DFT results

Within PET-OMat-S (machine-learned potential), RhPt2Al4 in C2/m, No. 12 is found to have a volume per atom of 15 Å³ per atom. Within PET-MAD-S 1.6 (machine-learned potential), SrCuZn2Ga in Imm2 is found to have a volume per atom of 19 Å³ per atom. Within PET-MAD-S 1.6 (machine-learned potential), Y6PbGeC2 in Fm-3m is found to have a volume per atom of 23 Å³ per atom. LaHBr2 in P6_3/mmc, No. 194 was studied in rev-vdW-DF2, where its volume per atom equals 25 Å³ per atom. Within DFT-PBEsol, Zr5Al3 in I4/mcm is found to have a volume per atom of 20 Å³ per atom. In experiments on ScNiGa2 (Cmcm), the volume is 15.59 Å³/atom (diffraction). ScNiGa2 in Cmcm, No. 63 was studied in HISS, where its volume per atom equals 15 Å³ per atom. AuBi2Sb in R-3m, No. 166 was studied in SevenNet-l3i5 (machine-learned potential), where its volume per atom equals 29 Å³ per atom. As measured, Ag3AsS3 (R3c) has a volume of 20.98 Å³/atom (diffraction). Within DFT-PBEsol, proustite (Ag3AsS3) is found to have a volume per atom of 20 Å³ per atom. When ZrSi2 (Cmcm) is measured, the volume is 16.79 Å³/atom (diffraction). C49 ZrSi2 was studied in DFT (r2SCAN), where its volume per atom equals 17 Å³ per atom. Within r2SCAN+D3(BJ), LaScI2Br2 in Pm, No. 6 is found to have a volume per atom of 34 Å³ per atom. Within rVV10, ordered ZrSe1.5Te0.5 in C2/m, No. 12 is found to have a volume per atom of 28 Å³ per atom. Within PET-MAD-S 1.6 (machine-learned potential), RbHgF2Br in P2_1/m, No. 11 is found to have a volume per atom of 26 Å³ per atom. Within SOGGA, MgBe2P2 in P-3m1, No. 164 is found to have a volume per atom of 14 Å³ per atom. CoNi4 in C2/m, No. 12 was studied in MEAM (force field), where its volume per atom equals 11 Å³ per atom. Within DFT-PBEsol, La4PtAu2Pb in Cm, No. 8 is found to have a volume per atom of 27 Å³ per atom. Within WC, Mg2Cd2S3Se in P4/mmm is found to have a volume per atom of 19 Å³ per atom.